First-principles data

Task: estimate the MACE-MPA-0 (machine-learned potential) result for ZrWO5 (Pmn2_1) (remark: without LO-TO splitting).
Answer: maximum zone-center phonon frequency (no LO-TO splitting) 883 cm-1

Task: estimate the PBE result for a 2D sheet of AgP2BiS6 (remark: without LO-TO splitting).
Answer: maximum zone-center phonon frequency (no LO-TO splitting) 544 cm-1

Task: estimate the PBE+D3(BJ) result for PbTiBr6 (R3) (remark: without LO-TO splitting).
Answer: maximum zone-center phonon frequency (no LO-TO splitting) 233 cm-1

Task: estimate the PET-MAD-S 1.6 (machine-learned potential) result for a 2D sheet of WMoSe4 (-2% biaxial strain in its plane) (remark: without LO-TO splitting).
Answer: maximum zone-center phonon frequency (no LO-TO splitting) 342 cm-1

Task: estimate the MACE-MPA-0+D3(BJ) (machine-learned potential) result for GaBN2 (Pmm2) (remark: without LO-TO splitting).
Answer: maximum zone-center phonon frequency (no LO-TO splitting) 1197 cm-1

Q: What does PBE+D3(BJ) give for ZnZrI6 (R3) (remark: without LO-TO splitting)?
A: The maximum zone-center phonon frequency (no LO-TO splitting) is 193 cm-1.

Q: What does PET-OMAD-S+D3(BJ) (machine-learned potential) give for SnGeS2Se2 (Pm) (remark: without LO-TO splitting)?
A: The maximum zone-center phonon frequency (no LO-TO splitting) is 327 cm-1.

Q: What does SevenNet-l3i5 (machine-learned potential) give for LiAlSn2O6 (Pmm2) (remark: without LO-TO splitting)?
A: The maximum zone-center phonon frequency (no LO-TO splitting) is 893 cm-1.

Task: estimate the PET-OMat-S (machine-learned potential) result for KEuPd5Zn5 (Cmm2) (remark: without LO-TO splitting).
Answer: maximum zone-center phonon frequency (no LO-TO splitting) 247 cm-1

Q: What does PBE give for wurtzite CdSe (P63mc) (+0.75% biaxial strain in the (0001) plane) (remark: without LO-TO splitting)?
A: The maximum zone-center phonon frequency (no LO-TO splitting) is 172 cm-1.

Q: What does PBE give for a sheet of InBiPBr (+4% biaxial strain in its plane) (remark: without LO-TO splitting)?
A: The maximum zone-center phonon frequency (no LO-TO splitting) is 235 cm-1.

Task: estimate the PET-MAD-S 1.6 (machine-learned potential) result for IrMoO5 (Pmma) (remark: without LO-TO splitting).
Answer: maximum zone-center phonon frequency (no LO-TO splitting) 824 cm-1

Q: What does PET-OMat-S (machine-learned potential) give for Ni2Ag3 (P-3m1) (remark: without LO-TO splitting)?
A: The maximum zone-center phonon frequency (no LO-TO splitting) is 227 cm-1.

Task: estimate the r2SCAN result for 3R-copper indium oxide (+2.25% biaxial strain in the (0001) plane, other dimensions held) (remark: without LO-TO splitting).
Answer: maximum zone-center phonon frequency (no LO-TO splitting) 641 cm-1
When unstrained CuInO2 (3-layer polytype, R-3m) is measured, the highest zone-centre phonon is 678 cm⁻¹ (powder, Raman).

Q: What does PBE give for GaAlN2 (P3m1) (+1.5% biaxial strain in the (11-20) plane, other dimensions held) (remark: without LO-TO splitting)?
A: The maximum zone-center phonon frequency (no LO-TO splitting) is 656 cm-1.

Q: What does r2SCAN give for HgZnSTe (R3m) (at 2 GPa) (remark: without LO-TO splitting)?
A: The maximum zone-center phonon frequency (no LO-TO splitting) is 308 cm-1.